{"compound": "AgCNO", "space_group": "P21/m", "method": "DFT-LDA", "cell volume per atom [Å³/atom]": 14, "experiment": "volume = 14.89 Å³/atom (diffraction)"}
{"compound": "Br6Cs2Zr", "space_group": "P-3m1", "method": "DFT-LDA", "remark": "doubtful", "electron band mass [m_0]": 1.53}
{"compound": "MoSeTe", "space_group": "P-3m1", "method": "rev-vdW-DF2", "cell volume per atom [Å³/atom]": 23}
{"compound": "AlMgY", "space_group": "P-62m", "method": "HSE06 hybrid DFT", "remark": "doubtful: it includes the strain energy of another functional's geometry", "formation energy per atom [eV per atom]": -0.2}
{"compound": "Cs2F5Rh", "space_group": "P4/mmm", "method": "DFT (PBEsol)", "K_0 [GPa]": 25}
{"compound": "AlAsPTl", "space_group": "R3m", "method": "MS2", "electron band mass [m_0]": 0.05}
{"compound": "TlInCd2F4Cl2", "space_group": "I4mm", "system": "at 4 GPa", "method": "PET-OMat-S (machine-learned potential)", "cell volume per atom [Å³/atom]": 20}
{"compound": "CdPb3SSe3", "space_group": "Cm", "method": "HSE06 hybrid DFT", "calculated electronic band gap [eV]": 1.3}
{"compound": "ordered Mg0.4Zn0.6Se0.6Te0.4", "space_group": "R3m", "method": "DFT (PBEsol)", "lowest q = 0 optical phonon frequency ν_opt (minus sign if imaginary) [cm⁻¹]": 24.55}
{"compound": "ordered Ta0.5Nb0.5Cr2", "space_group": "I-4m2", "method": "DFT (PBEsol)", "cell volume per atom [Å³/atom]": 13}
{"compound": "MoRh2", "space_group": "Cmcm", "method": "DFT (PBEsol)", "lowest q = 0 optical phonon frequency ν_opt (minus sign if imaginary) [cm⁻¹]": 163.2, "λ_e-ph": 0.459, "mean free path of electrons at 300 K [nm]": 4.838}
{"compound": "MoRe2S3Se2Te", "space_group": "Cm", "method": "r²SCAN+rVV10", "remark": "doubtful: the gap is so narrow that the bands may be inverted", "hole effective mass m_h* harmonically averaged over directions [m_0]": 1.402}
{"compound": "AgCoInSe3", "space_group": "Cm", "method": "HSE06 hybrid DFT", "remark": "not the ground state", "highest spin magnetic moment among all atomic sites [Bohr magnetons]": 2.613}
{"compound": "pyrite-type O2Zn", "method": "r²SCAN50", "calculated electronic band gap [eV]": 8.4, "experiment": "O2Zn (Pa-3): band gap = 4.6 eV (nanostructure, optical absorption)"}
{"compound": "C4MoNb2V", "space_group": "R3m", "method": "SevenNet-l3i5 (machine-learned potential)", "lowest q = 0 optical phonon frequency ν_opt (minus sign if imaginary) [cm⁻¹]": -26.70}
{"compound": "Au3GeSr2", "space_group": "R-3m", "system": "+1.5% isotropic strain within the (0001) plane", "method": "HSE06 hybrid DFT", "remark": "doubtful", "total energy per atom referenced to zero strain [meV per atom]": 2.656}
{"compound": "Cu2Mg3NiY6", "space_group": "Cmmm", "system": "-1% isotropic strain within the (010) plane", "method": "HSE06 hybrid DFT", "average DOS within approximately ±0.4 eV of the Fermi level [states/eV per atom]": 0.561}
{"compound": "O8ScSi2Ta", "space_group": "I-4m2", "method": "PET-OMAD-S (machine-learned potential)", "G_VRH [GPa]": 107.4, "Young's modulus (Voigt–Reuss–Hill average) [GPa]": 277.4, "C11 [GPa]": 408.0, "C12 [GPa]": 69.01, "C13 [GPa]": 147.5, "C33 [GPa]": 481.0}
{"compound": "HgMg5O6", "space_group": "P4/mmm", "method": "DFT (PBEsol)", "cell volume per atom [Å³/atom]": 11}
{"compound": "Mo2Nb", "space_group": "Cmcm", "method": "r2SCAN meta-GGA", "density [g/cc]": 9.641, "mean nearest-neighbour (NN) spacing [angstrom]": 2.724, "lattice parameter a [angstrom]": 3.195, "cell length b [angstrom]": 13.62, "length of lattice vector c [angstrom]": 4.511, "⟨d⟩ from the Nb site to its 14 NNs [angstrom]": 2.959}
{"compound": "AuCuRb2Se2", "space_group": "C2/m", "system": "-1% uniaxial strain parallel to [100]", "method": "r2SCAN meta-GGA", "total energy per atom referenced to zero strain [meV per atom]": 0.318, "uniaxial stress (tension positive) [GPa]": -0.296}
{"compound": "AgGaSe2", "space_group": "P-4m2", "method": "r2SCAN meta-GGA", "remark": "without LO-TO splitting", "maximum zone-center phonon frequency (no LO-TO splitting) [cm⁻¹]": 266, "experiment": "AgGaSe2 (I-42d): highest zone-centre phonon = 252.1 cm⁻¹ (polarised infrared spectroscopy)"}
{"compound": "BrInS", "space_group": "C2/m", "method": "BEEF-vdW", "cell volume per atom [Å³/atom]": 32}
{"compound": "RbMgAgTe2", "space_group": "I-4m2", "system": "+0.5% uniaxial strain along [001]", "method": "PET-OMat-S (machine-learned potential)", "cell volume per atom [Å³/atom]": 33}
{"compound": "BaCu2HfS4", "space_group": "I222", "system": "on the lattice of BaCu2HfSe4", "method": "r2SCAN meta-GGA", "static dielectric constant κ": 12}
{"compound": "Br4SSeSr4", "space_group": "C2/m", "method": "rVV10", "hole effective mass m_h* harmonically averaged over directions [m_0]": 0.872, "G_VRH [GPa]": 11.82, "Young's modulus (Voigt–Reuss–Hill average) [GPa]": 30.23, "highest Γ-point phonon frequency of the simulation cell [cm⁻¹]": 204.6, "ΔE_mix vs. R-3m Sr2SeBr2 and R-3m Sr2SBr2 [meV per atom]": 2.669, "VRH Poisson's ratio": 0.279}
{"compound": "Cu2Ir2Ni", "space_group": "C2/m", "method": "r2SCAN meta-GGA", "⟨d⟩ from the Ni site to its 12 NNs [angstrom]": 2.566}
{"compound": "Mn2Pb2Y", "space_group": "I4/mmm", "method": "HISS", "remark": "not the ground state", "calculated electronic band gap [eV]": 0.0}
{"compound": "Sc5AlN6", "space_group": "Cmmm", "method": "DFT (PBEsol)", "formation energy per atom [eV per atom]": -1.9}
{"compound": "Al3Co2", "space_group": "P-3m1", "method": "PET-OMat-S (machine-learned potential)", "K_0 [GPa]": 136}
{"compound": "GeSiSnSr2", "space_group": "Pm", "method": "RPA@r²SCAN", "formation energy per atom [eV per atom]": -0.5}
{"compound": "SSiZr3", "space_group": "Cmcm", "method": "DFT (PBEsol)", "lowest q = 0 optical phonon frequency ν_opt (minus sign if imaginary) [cm⁻¹]": 101.5}